Simulation summary

BaCaGeS₄ (P2₁/m, no. 11); evGW0@r2SCAN; calculated E_gap 4.4 eV
RbKBr₂F₂ (Cmcm, no. 63), (100) biaxial strain, ε_∥ = +3%, ε_⊥ = 0; HISS; calculated E_gap 4.0 eV
Mo3WN2 (Pmm2), +2% uniaxial strain along [001], other dimensions held; GGA-PBEsol; calculated E_gap 0.0 eV
Mo₂RuAl₃ (P6₃/mmc, no. 194), with the lattice vectors of Nb₂RuAl₃; HSE; calculated E_gap 0.0 eV
ordered Si₀.₅Ge₂.₅N₄ (Cc, no. 9); HSE; calculated E_gap 4.3 eV
La2CCl (R-3m); HSE03+SOC; calculated E_gap 0.0 eV
CuGeBi (P3m1, no. 156); r2SCAN-L; calculated E_gap 0.0 eV
Cu3Au-type VPt₃, [111] axis strained uniaxially by +1%; GGA-PBEsol; calculated E_gap 0.0 eV
ZrPd2O6 (P-31m), +0.5% uniaxial strain along [1-100]; HSE (remark: doubtful: the k-points may have missed a band edge, or a crossing of bands); calculated E_gap 2.7 eV
YBiO4 (C2/c), on the lattice of LaBiO4; HSE; calculated E_gap 2.0 eV
ZrTa₂W₃ (P2/m, no. 10), with the lattice vectors of TiTa₂W₃; r²SCAN; calculated E_gap 0.0 eV
ordered In₀.₆Al₀.₄N (R3m, no. 160); DD-r2SCANH; calculated E_gap 1.5 eV; vs measured: In0.6Al0.4N (alloy, P63mc): optical gap = 2.3 eV (film, 298 K, apparent gap, high residual carrier concentration, optical transmittance)
SnBi₄O₇ (P3̄m1, no. 164); HSE (remark: doubtful); calculated E_gap 0.3 eV
NaCl-type CaTe; PBEsol0; calculated E_gap 2.9 eV; vs measured: optical gap = 4.1 eV
CsNaTiO₃ (Cmcm, no. 63); HSE; calculated E_gap 5.2 eV
LuScAs₂O₈ (I4̄m2, no. 119), shear strain of +3% between the [001] and [100] directions; r2SCAN+SOC; calculated E_gap 4.5 eV
α-cristobalite SiO₂ (P4₁2₁2, no. 92), (100) biaxial strain, ε_∥ = +2%, ε_⊥ = 0; EV93; calculated E_gap 5.7 eV; vs measured: unstrained SiO2 (phase not stated): band gap = 9.0 eV (indirect)
Mg₂SiGeSb₄ (I4̄, no. 82); B1WC; calculated E_gap 1.2 eV
MgCeSn (I4/mmm, no. 139), ε_biax = +1% in the (100) plane; HSE; calculated E_gap 0.0 eV
Sc₂InN₃ (Immm, no. 71), +3% strain along the [100] axis, no transverse cell relaxation; HSE; calculated E_gap 2.2 eV
CV₂ (P3̄m1, no. 164); HISS; calculated E_gap 0.0 eV; vs measured: VC0.5 (alloy, orthorhombic, Pbcn): band gap = 0 eV (a metal, no gap)
YTeF (P6̄m2, no. 187); r²SCAN; calculated E_gap 1.1 eV
Rb4ClBr3 (Pm-3m), -2.4% uniaxial strain along [110]; PBEsol+D3(BJ); calculated E_gap 4.6 eV
LiAlSe₂ (I4̄2d, no. 122); GW (G₀W₀@HSE06); calculated E_gap 4.8 eV; vs measured: LiAlSe2 (Pna21): band gap = 3.6 eV (powder, optical band gap)
Sr₂CdSb₂ (Cmc2₁, no. 36), [001] axis strained uniaxially by -0.5%; LMBJ; calculated E_gap 1.1 eV
CaZnAsF (P4/nmm, no. 129); DFT-LDA; calculated E_gap 1.0 eV
ilmenite-type NiTiO₃, [11̄00] axis strained uniaxially by +4.5%; DFT-LDA (remark: not the ground state); calculated E_gap 0.5 eV
BeHg₃TeS₃ (R3m, no. 160), [11̄00] axis strained uniaxially by -2.4%; DD-r2SCANH; calculated E_gap 1.2 eV
Cd₂Zn₅S₇ (R3m, no. 160); vdW-DF; calculated E_gap 1.4 eV
HfFeNiSi2 (I-4m2), -2.4% uniaxial strain along [001], other dimensions held; r²SCAN; calculated E_gap 0.0 eV
NbTaCo (Imma), on the lattice of NbTaV; r2SCAN+rVV10; calculated E_gap 0.0 eV
SnSTe (P-3m1); optB88-vdW; calculated E_gap 0.0 eV